DFT results

3C-silver, -1% uniaxial strain parallel to [110] by TASK => electronic DOS in a window of about ±0.2 eV centered on the Fermi energy 0.241 states/eV per atom, average Fermi velocity 15.75 10⁵ m/s, isotropically averaged Drude plasma energy 9.688 eV, bulk resistivity × MFP, directional mean 8.487 10⁻¹⁶ Ω m²; vs measured: unstrained Ag (Fm-3m): plasma energy 9.2 eV (optical constants)
LuAs2P [Pm] by MS2 (remark: doubtful: it includes the strain energy of another functional's geometry) => E_f -0.73 eV per atom
Ca2MgO3 [Immm], at 1.5 GPa by LDA => cell volume per atom 11.7 Å^3/atom
KLiZnTe2 [Cm] by r2SCAN => unit-cell parameter a 7.832 Å, cell length b 4.529 Å, c lattice constant 8.302 Å, mass per unit volume 4.135 g/cm^3, average distance from each atom to its closest neighbor 2.833 Å, mean separation ⟨d⟩ between zinc and its 4 closest neighbors 2.744 Å
Ir4ErSr [F-43m] by PET-OMat-S (machine-learned potential) => bulk modulus B 171 GPa
In3ZnY2 [Cm], at the lattice parameters of Ca2ZnIn3 by BEEF-vdW => calculated band-gap energy 0.00 eV
Zn3Cd2Te5 [I-4m2], +2.4% [100]/[001] shear strain by AM05 => calculated smallest direct gap 0.938 eV; vs measured: Cd0.4Zn0.6Te (alloy, zincblende, F-43m): optical gap 1.7 eV (film, direct, thermally evaporated, annealed at 400 C in Ar, UV-VIS-NIR spectroscopy)
Zr4P3N [Pm-3m] by PBEsol => bulk modulus B 162 GPa
KCaBiI6 [P312] by PBEsol+D3 (remark: doubtful) => directionally averaged hole effective mass (harmonic mean) 2.177 mₑ
MgYNO [P4/mmm] by MACE-MPA-0 (machine-learned potential) => lowest Γ-point phonon frequency excluding acoustic modes (imaginary reported as negative) -112.1 cm-1
W2BiAuO8 [I-4] by SCAN => calculated band-gap energy 1.91 eV
Nb4GaGeC2 [P-6m2] by PET-OMat-S (machine-learned potential) => elastic stiffness c44 139.2 GPa, isotropic Poisson ratio (VRH) 0.258, longitudinal sound velocity vl (polycrystalline) 6.542 km s⁻¹, transverse elastic wave velocity in the polycrystal 3.735 km s⁻¹, Debye temperature (elastic) 504.8 K
NbHf3CN3 [P3m1], at the lattice parameters of Hf3ZrCN3 by PBEsol => electrical resistivity at 300 K 55.9 μΩ-cm
YTi2Fe3 [P4/mmm] by PBEsol => electronic DOS in a window of about ±0.2 eV centered on the Fermi energy 0.806 states/eV per atom, G_Hill 64.21 GPa, VRH-averaged elastic modulus E 169.8 GPa, elastic stiffness c11 301.1 GPa, elastic stiffness c12 82.44 GPa, elastic stiffness c13 95.19 GPa
SnCa2Te3 [P-3m1] by PBEsol (remark: doubtful) => εs 24.7
Ba2SiGeO6 [P2_1] by rigid-ion Morse (force field) => lowest Γ-point phonon frequency excluding acoustic modes (imaginary reported as negative) 21.93 cm-1
BiInTe2 [R3m] by LDA => cell volume per atom 32.3 Å^3/atom
Cu2AgPt [P4mm] by EAM (force field) (remark: doubtful: it relaxed to a cell whose proportions differ from the given one's by over 8%) => bulk modulus B 133 GPa
AlB2-type CrB2 [P6/mmm] by LDA => cell volume per atom 7.2 Å^3/atom; vs measured: volume 7.82 Å³/atom (diffraction)
Au2In2Se3S [Pm] by HSE06+D3 => mass per unit volume 6.771 g/cm^3, average distance from each atom to its closest neighbor 2.412 Å, unit-cell parameter a 4.763 Å, cell length b 6.805 Å, c lattice constant 6.754 Å, lattice parameter β (conventional cell) 91.27 °
LiNaK2TeSe [I2_12_12_1] by PBEsol => E_f -1.06 eV per atom
Au4CaSr3Sb4 [Fmm2] by r2SCAN => E_f -0.95 eV per atom
PbOsNbLi [F-43m] by PBEsol => isotropic Poisson ratio (VRH) 0.344, longitudinal sound velocity vl (polycrystalline) 4.385 km s⁻¹, transverse elastic wave velocity in the polycrystal 2.140 km s⁻¹, Debye temperature (elastic) 282.8 K
Pd5TlAs [P4/mmm], at the lattice parameters of CdPd5As by PBEsol => lowest Γ-point phonon frequency excluding acoustic modes (imaginary reported as negative) 88.55 cm-1
TiSc2N2 [Immm] by PBEsol => lowest Γ-point phonon frequency excluding acoustic modes (imaginary reported as negative) 221.7 cm-1, λ 0.385, mean free path le of conduction electrons at 300 K 5.390 nm
Zn3HgS2Te2 [P3m1] by MACE-MPA-0 (machine-learned potential) (remark: without LO-TO splitting) => maximum zone-center phonon frequency (no LO-TO splitting) 271 cm-1
NbTa2LiO8 [Cm] by optB86b-vdW (remark: doubtful) => directionally averaged hole effective mass (harmonic mean) 3.811 mₑ
Sn3Se2 [I4/mmm] by BEEF-vdW => E_f -0.19 eV per atom
Sn3CdSe4 [P4/mmm], +3% [100]/[001] shear strain by PET-OMat-S (machine-learned potential) => E_strained − E_unstrained 0.987 meV per atom, stress in shear 0.392 GPa
Pd3Nb2 [Immm] by MACE-MPA-0 (machine-learned potential) => lowest Γ-point phonon frequency excluding acoustic modes (imaginary reported as negative) 69.38 cm-1
SnAuPdZr [F-43m], at the lattice parameters of ZrPdCuSn by r2SCAN => average distance from each atom to its closest neighbor 2.818 Å, average distance from the Au site to its 8 nearest neighbors 2.818 Å
RhRu [Pmmn], at the lattice parameters of RuPt by HISS => electronic DOS in a window of about ±0.2 eV centered on the Fermi energy 0.809 states/eV per atom, average Fermi velocity 5.939 10⁵ m/s